MACE-MPA-0 (machine-learned potential) predicts that ZrGe3Si2N8 (Pm) has a bulk modulus B_0 of 154 GPa.
GGA-PBEsol predicts that Mg2PI (P3m1) has a bulk modulus B_0 of 25 GPa.
GGA-PBE gives hexagonal cadmium(II) telluride (input structure: wurtzite (B4)) a bulk modulus B_0 of 35 GPa. In the lab, CdTe (cubic, F-43m) shows a bulk modulus of 42.4 GPa (298 K).
GGA-PBE predicts that ordered Ga0.5Al0.5NO4 (C2) has a bulk modulus B_0 of 45 GPa.
GGA-PBEsol predicts that MnS (Cmc21) has a bulk modulus B_0 of 56 GPa. Experiment gives MnS (Fm-3m) a bulk modulus of 72 GPa.
SevenNet-0 (machine-learned potential) predicts that ordered HfSi0.5Ge0.5O4 (P2/m) has a bulk modulus B_0 of 227 GPa.
GGA-PBEsol predicts that SnSi5 (P3m1) (with the lattice vectors of GeSi5) has a bulk modulus B_0 of 110 GPa.
SevenNet-0 (machine-learned potential) predicts that NaMg4Sc (F-43m) has a bulk modulus B_0 of 36 GPa.
MACE-MPA-0 (machine-learned potential) predicts that Zr4NbN5 (I4/mmm) has a bulk modulus B_0 of 263 GPa.
PET-OMat-S (machine-learned potential) gives Cd5Zn3SSe7 (R3m) a bulk modulus B_0 of 48 GPa.
SevenNet-l3i5 (machine-learned potential) gives Hf3ZrN2 (Cc) a bulk modulus B_0 of 176 GPa.
PET-MAD-S 1.6 (machine-learned potential) gives ZrMoGeSi3 (Amm2) a bulk modulus B_0 of 144 GPa.
PET-OMat-S (machine-learned potential) predicts that TaTi3C4 (P-43m) has a bulk modulus B_0 of 167 GPa.
MACE-MPA-0 (machine-learned potential) gives WRuSi (F-43m) a bulk modulus B_0 of 269 GPa.
PET-OMat-S (machine-learned potential) predicts that PtPd3Ge4 (Pm) has a bulk modulus B_0 of 126 GPa.
GGA-PBEsol gives Ba2ZnTeO6 (Fm-3m) a bulk modulus B_0 of 130 GPa. Measurements on Ba2ZnTeO6 (12-layer polytype, R-3m) find a bulk modulus of 108 GPa (powder, synchrotron X-ray diffraction in a diamond anvil cell with neon).
SevenNet-0 (machine-learned potential) predicts that cubic rubidium magnesium trifluoride has a bulk modulus B_0 of 63 GPa.
MACE-MPA-0+D3(BJ) (machine-learned potential) predicts that Rb3AuO2 (R-3c) has a bulk modulus B_0 of 29 GPa.
MACE-MPA-0 (machine-learned potential) gives Ga4Al3As7 (Cm) (Cm order with 48% unlike pairs) a bulk modulus B_0 of 73 GPa.
SevenNet-l3i5 (machine-learned potential) predicts that ordered Ba0.5Sr0.5ZrO3 (Pmm2) has a bulk modulus B_0 of 141 GPa.
SevenNet-l3i5 (machine-learned potential) predicts that ZnCrSi (C2) has a bulk modulus B_0 of 123 GPa.
MACE-MPA-0 (machine-learned potential) predicts that wurtzite gallium monophosphide (P6_3mc) has a bulk modulus B_0 of 81 GPa. In experiments on GaP (F-43m), the bulk modulus is 88 GPa (293 K).
GGA-PBEsol gives fcc elemental iron (Fm-3m) (remark: not the ground state; doubtful) a bulk modulus B_0 of 311 GPa. Experiment gives Fe (Fm-3m) a bulk modulus of 127 GPa (fcc, zero-pressure value from linear pressure fit, synchrotron X-ray diffraction).
GGA-PBE predicts that ordered YSc0.5In0.5N2 (C2/m) has a bulk modulus B_0 of 165 GPa.